Calculated properties

[r2SCAN] IrBiAs (P21/c): nearest-neighbour Ir–As distance = 2.45 Å, nearest-neighbour Ir–Bi distance = 2.76 Å
[r2SCAN] Ca2NiN2 (C2/m): mean Bader atomic volume of calcium = 13.3 Å³, mean Bader atomic volume of nickel = 16.7 Å³, mean Bader atomic volume of nitrogen = 16.0 Å³
[r2SCAN] BaNi₂SnSb (barium nickel tin antimonide) (P4/nmm): CIELAB lightness L* = 67, CIELAB red-green coordinate a* = 8, b* = 9, CIELAB chroma = 13
[r2SCAN] SrRhAl₄ intermetallic (Pmma): Bader partial charge averaged over Sr sites = 1.29 e, Bader partial charge averaged over Rh sites = -4.52 e, Bader partial charge averaged over Al sites = 0.81 e
[r2SCAN+U] BaCeCrO₆Sr (P1): Bader partial charge averaged over Ba sites = 1.57 e, Bader partial charge averaged over Sr sites = 1.63 e, Bader partial charge averaged over Ce sites = 2.29 e, Bader partial charge averaged over Cr sites = 2.10 e, Bader partial charge averaged over O sites = -1.27 e
[r2SCAN] HfO₂ (hafnium oxide) (C2/m): modulus of rigidity (G) = 55.5 GPa, E = 151 GPa, Poisson's ratio σ = 0.36, mass density = 8.04 g/cc, bulk modulus B = 183 GPa, universal anisotropic index = 1.6; vs lab value: HfO2 (P21/c): shear modulus 109.2 GPa (powder, sonic resonance at room temperature); HfO2 (PbCl2 type, Pnma): bulk modulus 340 GPa; HfO2 (monoclinic, P21/c): Young's modulus 240 GPa (298 K); HfO2 (phase not stated): Poisson's ratio 0.25 (bulk value), density 10.2 g/cm³
[r2SCAN] AgO₈ScSe₂ (C2/m): single-crystal elastic constant C11 = 65.1 GPa, single-crystal elastic constant C12 = 41.1 GPa, single-crystal elastic constant C13 = 23.6 GPa, single-crystal elastic constant C22 = 141 GPa, single-crystal elastic constant C23 = 39.5 GPa, single-crystal elastic constant C33 = 44.7 GPa
[r2SCAN+rVV10] Y8Ge3PSe3 (R-3m): R(450 nm) = 33 %, R(550 nm) = 35 %, R(633 nm) = 38 %, R(650 nm) = 37 %
[r2SCAN+U] CuFeO₅RaY (P4mm): electron effective mass in the ab plane = 0.63 m_e
[r2SCAN+rVV10] C₃₈H₃₂As₂ (C2): bulk modulus B = 10 GPa
[r2SCAN] HfZr3Cu2 (P4/mmm): mean atomic volume = 19.1 Å^3/atom
[HSE06] LiHgUCl₆ (lithium mercury uranium chloride) (P312): theoretical band-gap energy = 1.59 eV
[r2SCAN] TiPt₇Si₂ (titanium platinum silicide) (I4/mmm): mean Bader atomic volume of titanium = 8.9 Å³, mean Bader atomic volume of platinum = 18.4 Å³, mean Bader atomic volume of silicon = 7.5 Å³
[r2SCAN] AgMgZnF₆ (silver magnesium zinc fluoride) (C2/c): mean local plus induced spin moment per Ag atom = 1 μB
[r2SCAN] TiNi₆Zn₅ intermetallic (P2/m): plasma energy = 3.67 eV, Fermi velocity v_F (rms) = 4.08 ×10⁵ m/s, product of resistivity and mean free path = 16.5 ×10⁻¹⁶ Ω m², lowest free-carrier plasma energy = 2.77 eV, largest principal value of ω_p = 4.77 eV, electrical resistivity times electron mean free path (ρ·λ) for transport along the best axis = 10.4 ×10⁻¹⁶ Ω m²
[r2SCAN] YCo₂Ni intermetallic (R3̄m): single-crystal elastic constant C11 = 214 GPa, single-crystal elastic constant C12 = 117 GPa, single-crystal elastic constant C13 = 74.2 GPa, single-crystal elastic constant C33 = 215 GPa, single-crystal elastic constant C44 = 42.1 GPa, single-crystal elastic constant C14 = 7.5 GPa